Calculations on substitutional S on the N site (S_N) in AgNO2 (silver nitrite) (space group Imm2) (1-in-8 replacement) with rVV10 yield a substitution energy of -1.56 eV.
Calculations on a neutral Sc interstitial (Sc_i) in ScAlN2 (space group P3m1) (36-atom supercell) with DFT-r2SCAN yield a total magnetization of the cell of 1 Bohr magnetons and a maximum spin magnetic moment on a single atom of 0.223 Bohr magnetons.
With PET-OMat-S (machine-learned potential), we obtain for B1 lead sulphide a V/N of 27.0 Å³/atom. Measurements on it find a volume of 25.86 Å³/atom (120 K, diffraction).
With PBE0@PBE, we obtain for Ba2HF3 (space group R3m) a calculated band gap of 6.05 eV.
Calculations on a neutral Sn vacancy in Sn2GeSe6 (space group C2/m) (27-atom cell, from the pure elements) with PBE+D3(BJ) yield a defect formation enthalpy ΔHf of 2.13 eV.
With HSE06@PBE, we obtain for a (11-20)-oriented surface of wurtzite zinc(II) sulfide (space group P6_3mc) (7.7 Å thick film) an IP of 7.02 eV. As measured, ZnS (phase not stated) has an ionisation energy of 7.5 eV (photothreshold).
With DFT-PBE, we obtain for a neutral Pt vacancy (V_Pt) (site 5 of 7) in Pt7PdGeSi7 (space group Pm) (32 atoms per supercell, pure elements as reference) (remark: doubtful: it includes the strain energy of another functional's geometry) a defect formation enthalpy ΔHf of 1.35 eV.
Calculations on substitutional Ge on the B site (Ge_B) in AlBSb2 (space group P-4m2) (1-in-8 replacement) with DFT (LDA) (remark: doubtful) yield a total magnetization of the cell of 0.226 Bohr magnetons and a maximum spin magnetic moment on a single atom of 0.028 Bohr magnetons.
Calculations on a (001)-oriented surface of β-tin(II) fluoride (space group P2_12_12_1) (16.5 Å thick film) with DFT-PBEsol yield a specific surface energy of 0.15 J/m2.
With DFT-r2SCAN, we obtain for a neutral Rh vacancy in RuRhAl2 (space group P4/mmm) (32-atom cell) (remark: doubtful) a density of states within about 0.4 eV of the Fermi energy of 0.375 states/eV per atom.
With DFT-r2SCAN, we obtain for MgZnTe2 (space group P-4m2) a cell parameter a of 4.428 Å and a unit-cell edge length c of 6.340 Å.
With DFT-r2SCAN, we obtain for a two-dimensional crystal of Ga6Se3TeS2 (remark: doubtful) an IP of 6.07 eV.